Calculated properties

ilmenite-type calcium metastannate, -3% biaxial strain parallel to (0001) by PBEsol => volume per atom 12.9 Å³/atom; vs expt.: unstrained CaSnO3 (R-3): volume = 13.29 Å³/atom (diffraction)
Ga2Co2Se5 (P-3m1), 1.5 GPa by HISS => maximum site-projected spin moment 1.439 μB
MnLa2CdO6 (R-3) by optPBE-vdW => net spin moment 0.30 Bohr magnetons per atom
NiLaBaSbO6 (Cm) by mBJ => net spin moment 0.20 Bohr magnetons per atom
Ni2Co4Al3 (P-3m1) by r2SCAN => volume per atom 11.6 Å³/atom
UPdBi2 (P4/nmm) by BLYP => density of electronic states g(E) within roughly 0.4 eV on either side of the Fermi level 1.505 states/eV per atom, maximum site-projected spin moment 2.214 μB
Sn4PbS5 (I4) by PBEsol => volume per atom 24.2 Å³/atom
Mn2CoPt2Pd3 (Amm2) by PBEsol => volume per atom 13.9 Å³/atom
ZrHfSTeSe2 (Pm), -1.5% biaxial strain parallel to (100) by SCAN+rVV10 => calculated E_gap 0.00 eV
Ca2Au5Al2 (P4/mmm), +1% biaxial strain in the (100) plane, other dimensions held by r2SCAN => strain-induced change in total energy 2.347 meV per atom, average in-plane stress (σ_xx + σ_yy)/2 (tensile > 0) 1.781 GPa
TiHf2SiO8 (P2/m), 6 GPa by SCAN0 => calculated min. direct gap 4.994 eV
Fe6C3N2 (R-3m), 2 GPa by HSE06 => volume per atom 8.7 Å³/atom